Simulation summary

Task: estimate the PBE+U result for ZnCoLa4O8 (Cmmm, #65).
Answer: a-axis length 5.548 Å, lattice parameter b 12.73 Å and cell length c 5.548 Å

Q: What does PBEsol give for AuCo2BiO4 (C2/m) (-2% biaxial strain in the (001) plane)?
A: The a-axis length is 12.92 Å, the lattice parameter b is 2.894 Å, the cell length c is 5.025 Å, the crystal density is 10.45 g cm⁻³, the mean nearest-neighbour (NN) spacing is 2.002 Å and the minimum distance from Bi to its nearest neighbors is 2.301 Å.

Task: estimate the PBE result for LiOs2CuO6 (R32).
Answer: a-axis length 5.173 Å, cell length c 13.43 Å, crystal density 8.753 g cm⁻³ and mean nearest-neighbour (NN) spacing 1.934 Å

Task: estimate the PBE+D3(BJ) result for VAsBr (P3m1, #156) (-1% uniaxial strain parallel to [1-100]).
Answer: a-axis length 3.308 Å, cell length c 6.068 Å, crystal density 5.910 g cm⁻³, mean nearest-neighbour (NN) spacing 2.497 Å, minimum distance from As to its nearest neighbors 2.479 Å and longest center-to-vertex distance in the As coordination polyhedron 2.481 Å

Q: What does r2SCAN give for TiHfLaNaO6 (F-43m, #216)?
A: The a-axis length is 7.946 Å, the crystal density is 6.410 g cm⁻³ and the mean nearest-neighbour (NN) spacing is 2.122 Å.

Q: What does LDA give for GaAl2InS6 (R3, #146) ((11-20)-plane biaxial strain: +3.6%)?
A: The a-axis length is 6.268 Å, the cell length c is 17.13 Å, the crystal density is 3.808 g cm⁻³, the mean nearest-neighbour (NN) spacing is 2.394 Å, the minimum distance from Al to its nearest neighbors is 2.351 Å and the longest center-to-vertex distance in the Al coordination polyhedron is 2.542 Å.

Task: estimate the rev-vdW-DF2 result for PtAsF (P3m1, #156) (at 2 GPa).
Answer: a-axis length 3.433 Å, cell length c 4.763 Å, crystal density 9.869 g cm⁻³ and mean nearest-neighbour (NN) spacing 2.407 Å

Q: What does PBE give for Li4Cl3Br (R-3m, #166) (at 8 GPa)?
A: The a-axis length is 3.498 Å, the cell length c is 34.20 Å, the crystal density is 2.942 g cm⁻³, the mean nearest-neighbour (NN) spacing is 2.458 Å, the minimum distance from Li to its nearest neighbors is 2.441 Å and the longest center-to-vertex distance in the Li coordination polyhedron is 2.545 Å.

Task: estimate the PBE result for CuAu-I-type NiMn (remark: doubtful: the run may have ended in a false, metastable or unconverged electronic or spin state).
Answer: a-axis length 2.545 Å, cell length c 3.602 Å, crystal density 8.090 g cm⁻³, mean nearest-neighbour (NN) spacing 2.545 Å, minimum distance from Mn to its nearest neighbors 2.545 Å and longest center-to-vertex distance in the Mn coordination polyhedron 2.546 Å
In experiments on it, a = 2.61, c = 3.49 Å (diffraction).

Task: estimate the PBEsol result for Ag6GaSn (Pmm2) (+3% biaxial strain in the (001) plane).
Answer: a-axis length 4.824 Å, lattice parameter b 6.026 Å, cell length c 4.883 Å, crystal density 9.776 g cm⁻³, mean nearest-neighbour (NN) spacing 2.830 Å and minimum distance from Sn to its nearest neighbors 2.871 Å

Q: What does PBE+U give for Cu4Gd2Ge3Si (P4mm, #99)?
A: The a-axis length is 4.080 Å and the cell length c is 10.25 Å.

Q: What does PBEsol give for Ti2ZrPb3O9 (P4mm, #99)?
A: The a-axis length is 3.953 Å, the cell length c is 12.59 Å, the crystal density is 8.037 g cm⁻³ and the mean nearest-neighbour (NN) spacing is 2.044 Å.